Simulation summary

Compound  Symmetry  Method  Remark  Heat of formation [eV/atom]  experimental value
RhIn<sub>3</sub>  P4<sub>2</sub>/mnm  optB88-vdW  doubtful: it includes the strain energy of another functional's geometry  -0.22  -
B2 ScRh  Pm-3m  hybrid DFT (HSE06)  doubtful: it includes the strain energy of another functional's geometry  -1.27  formation enthalpy = -189 kJ/mol, or -0.9794 eV/atom (powder, direct synthesis calorimetry)
RhCuF<sub>6</sub>  Cm  hybrid DFT (HSE06)  doubtful: it includes the strain energy of another functional's geometry  -1.58  -
TiV<sub>5</sub>Cr<sub>2</sub>  I4/mmm  MACE-MPA-0 (machine-learned potential)  -  0.02  -
In3Ga2P4As  I-4m2  hybrid DFT (HSE06)  doubtful: it includes the strain energy of another functional's geometry  -0.37  -
Tl<sub>3</sub>CdBi  P2<sub>1</sub>/m  AM05  doubtful: it includes the strain energy of another functional's geometry  0.02  -
UNi<sub>6</sub>Ge<sub>6</sub>  P6/mmm  SevenNet-l3i5 (machine-learned potential)  -  -0.29  -
SiGe7N16  R-3  PET-OMat-S (machine-learned potential)  -  0.12  -
ZnSb2O6  P-31m  DFT (LDA)  -  -1.70  -
V5Te8  C2/m  DFT (PBEsol)  -  -0.31  -
Co<sub>9</sub>AuSn<sub>2</sub>  P-3m1  hybrid DFT (HSE06)  doubtful  -0.10  -
WHf<sub>4</sub>C<sub>5</sub>  R3m  DFT (PBEsol)  -  -0.18  -
Co2LiSi  Fm-3m  DFT (PBEsol)  -  -0.46  -
In<sub>2</sub>Sb<sub>7</sub>  P-31m  DFT (r2SCAN)  -  0.26  -
IrAg<sub>2</sub>CuAl<sub>4</sub>  P3m1  PET-OMat-S (machine-learned potential)  -  -0.28  -
Fe<sub>5</sub>Al<sub>4</sub>Ge  P4/mmm  MACE-MPA-0 (machine-learned potential)  -  -0.27  -